DFT results

[r2SCAN] Co3 Ni1 Rh2 Ti2 (Fmmm, No. 69): lattice constant a = 7.217 Å, lattice constant b = 7.315 Å, lattice constant c = 7.363 Å, density = 9.177 g/cm³, mean distance to the nearest neighbour = 2.569 Å, shortest distance from Co to its first shell of neighbours = 2.569 Å
[r2SCAN] Ir1 O4 Pt1 (Cmmm, No. 65): lattice constant a = 6.404 Å, lattice constant b = 6.379 Å, lattice constant c = 3.164 Å, density = 11.59 g/cm³, mean distance to the nearest neighbour = 1.973 Å, mean distance from Pt to its 6 nearest neighbours = 2.000 Å
[r2SCAN] LaGaSe2 (P21/m): lattice constant a = 5.947 Å, lattice constant b = 4.343 Å, lattice constant c = 8.293 Å, density = 6.059 g/cm³, mean distance to the nearest neighbour = 2.737 Å, β of the conventional cell = 110.3 °
[r2SCAN] niobium gallium carbide MAX phase (P63/mmc, No. 194), under biaxial strain of -1.2% in the (11-20) plane: lattice constant a = 3.117 Å, lattice constant c = 13.39 Å, density = 7.804 g/cm³, mean distance to the nearest neighbour = 2.324 Å, shortest distance from Nb to its first shell of neighbours = 2.167 Å, longest distance from Nb to its first shell of neighbours = 2.186 Å [expt.: unstrained Nb2GaC (Cr2AlC type, P63/mmc): a = 3.131 Å; unstrained Nb2GaC (P63/mmc): density = 7.73 g/cm³ (theoretical density from lattice parameters)]
[r2SCAN] Al1 Ge1 O3 (P-31m, No. 162): lattice constant a = 4.821 Å, lattice constant c = 5.785 Å, density = 4.209 g/cm³, mean distance to the nearest neighbour = 1.805 Å
[r2SCAN] C6 Ge5 W1 (C222, No. 21), pressurized to 6 GPa: lattice constant a = 4.555 Å, lattice constant b = 13.84 Å, lattice constant c = 4.568 Å, density = 7.140 g/cm³, mean distance to the nearest neighbour = 1.978 Å, shortest distance from Ge to its first shell of neighbours = 1.969 Å
[HSE06] rubidium tetrachlorozincate (Rb2ZnCl4) (I4/mmm, No. 139): lattice constant a = 5.049 Å, lattice constant c = 15.97 Å, density = 3.083 g/cm³, mean distance to the nearest neighbour = 2.708 Å
[HSE06] AgCuF6 (R-3): lattice constant a = 5.132 Å, lattice constant c = 13.57 Å, density = 4.594 g/cm³, mean distance to the nearest neighbour = 1.899 Å, shortest distance from F to its first shell of neighbours = 1.877 Å, longest distance from F to its first shell of neighbours = 2.049 Å
[r2SCAN] KPtF6 (R-3): lattice constant a = 7.372 Å, lattice constant c = 7.283 Å, density = 5.059 g/cm³, mean distance to the nearest neighbour = 2.014 Å [expt.: a = 7.45 Å (powder XRD)]
[rVV10] Te4Sb3AsCl4 (Cm), -3% biaxial strain in the (001) plane: lattice constant a = 12.27 Å, lattice constant b = 8.105 Å, lattice constant c = 9.382 Å, density = 4.921 g/cm³, mean distance to the nearest neighbour = 2.788 Å, shortest distance from Te to its first shell of neighbours = 2.735 Å
[HSE06] O8 P1 Sr3 V1 (R3m, No. 160), pressurized to 2.5 GPa: lattice constant a = 5.465 Å, lattice constant c = 19.84 Å, density = 4.591 g/cm³, mean distance to the nearest neighbour = 1.808 Å, shortest distance from V to its first shell of neighbours = 1.665 Å, longest distance from V to its first shell of neighbours = 1.691 Å
[r2SCAN] O4 W1 Y1 (Cmmm, No. 65): lattice constant a = 6.800 Å, lattice constant b = 6.941 Å, lattice constant c = 3.299 Å, density = 7.182 g/cm³, mean distance to the nearest neighbour = 1.998 Å, shortest distance from O to its first shell of neighbours = 1.888 Å